Simulation summary

crystal; symmetry; case; experiment; theory; remark; result
Br5 H2 In1; P1, No. 1; -; -; rVV10; -; computed minimum direct band gap 2.209 eV
Al1 Ca1 Ge2 In1; P3m1, No. 156; -; -; MACE-MPA-0 (machine-learned potential); -; "VRH shear modulus G 22.95 GPa; Hill-averaged Young's modulus 59.33 GPa; C11 79.36 GPa; C12 33.19 GPa; C13 30.73 GPa; C33 81.21 GPa"
Ag1 Au1 Cu1 Sb1 Se4; P222, No. 16; in the AgAuCuSbTe4 lattice; -; DFT (PBEsol); without LO-TO splitting; maximum zone-center phonon frequency (no LO-TO splitting) 168 cm-1
MgTiCuZn; F-43m; at 5 GPa; -; HSE06 hybrid DFT; -; atomic volume 14.6 A^3/atom
Br1 Fr1 I2 K2; Cm, No. 8; -; -; r2SCAN meta-GGA; -; atomic volume 46.9 A^3/atom
Mg3 Te5 Zn2; I-4m2, No. 119; -; -; r2SCAN+rVV10; -; atomic volume 31.2 A^3/atom
B3 BeSe; -; -; -; PBEsol on HSE06 bands+SOC; -; "one-third of the trace of the electron mobility tensor at 300 K 479.5 cm2/V·s; 300 K electron mobility averaged within the strain plane 479.5 cm2/V·s; out-of-plane component of the electron mobility μ_n under in-plane strain (300 K) 479.5 cm2/V·s; 300 K hole mobility μ_p, avg. over crystal directions 236.7 cm2/V·s; mean in-plane hole mobility at 300 K (plane of strain) 236.7 cm2/V·s; hole mobility perpendicular to the strained plane at 300 K 236.7 cm2/V·s"
C1 N3 Nb2 V2; P4mm, No. 99; -; -; PET-OMAD-S (machine-learned potential); -; "C44 76.65 GPa; Poisson's ratio (Hill) 0.309; aggregate compressional wave velocity V_P 7.962 km/s; v_t (polycrystal) 4.182 km/s; Debye temperature (elastic) 652.5 K"
Sn2GeSe2S; Cm; -; -; HSE03; -; average electron effective mass 0.24 m_0
Pb6 S5; C2/m, No. 12; -; -; DFT (PBEsol); -; computed energy band gap 0.00 eV
Ag1 O4 Sb1 Zn1; I-4, No. 82; -; -; MACE-MPA-0 (machine-learned potential); -; ΔH_f -1.13 eV per atom
Cs2SiCl6; Fm-3m; -; -; r2SCAN meta-GGA; -; atomic volume 30.0 A^3/atom
As3 B1 In3 Sb1; R3m, No. 160; -; -; PET-OMat-S (machine-learned potential); -; "C44 25.47 GPa; Poisson's ratio (Hill) 0.276; calculated Vickers hardness (empirical relation) 4.296 GPa; aggregate compressional wave velocity V_P 4.114 km/s; v_t (polycrystal) 2.288 km/s; Debye temperature (elastic) 253.5 K"
Ba6 Cd2 In3 Na1; Immm, No. 71; -; -; r2SCAN meta-GGA; -; atomic volume 39.4 A^3/atom
CrB4; Immm; +0.8% biaxial strain in the (001) plane; -; HSE06 hybrid DFT; -; "mean density of states in a window of roughly ±0.2 eV centred on E_F 0.073 states/eV per atom; strain energy 2.035 meV atom⁻¹; mean in-plane stress (negative in compression) 5.455 GPa"
InGaAl4P2Sb4; Cm; -; -; DFT (PBEsol); -; lowest optical-branch frequency at the BZ center (negative for an imaginary mode) 49.12 cm-1
Cs1 S1; Immm, No. 71; -; volume = 43.97 Å³/atom (diffraction); DFT (PBEsol); -; atomic volume 40.8 A^3/atom
B1 Ga2 Pd3; Pmm2, No. 25; -; -; PET-OMat-S (machine-learned potential); -; ΔH_f -0.31 eV per atom
Cd1 Ru2 Sc3; P4/mmm, No. 123; -; -; rev-vdW-DF2; doubtful: it includes the strain energy of another functional's geometry; ΔH_f -0.55 eV per atom
Al2 Fe3 Mo1; P3m1, No. 156; -; -; HSE06 hybrid DFT; -; computed energy band gap 0.00 eV
Ag1 Ni1 Pt1 Zn1; I-4m2, No. 119; in the MgPtNiZn lattice; -; HSE12; -; computed energy band gap 0.00 eV
Pb2AlNbO6; Fm-3m; -; -; HSE06 hybrid DFT; -; computed minimum direct band gap 3.760 eV
Al2 Co3 Sr1; P6/mmm, No. 191; -; -; DFT (PBEsol); -; "mean density of states in a window of roughly ±0.4 eV centred on E_F 1.104 states/eV per atom; near-E_F spin polarization -50.23 %; frequency of the highest optical mode at Γ in the computed cell 393.9 cm-1; highest spin magnetic moment among all atomic sites 0.763 μ_B"
Li1 S8; P-1, No. 2; P = 4.5 GPa; -; r2SCAN+D3(BJ); -; atomic volume 18.3 A^3/atom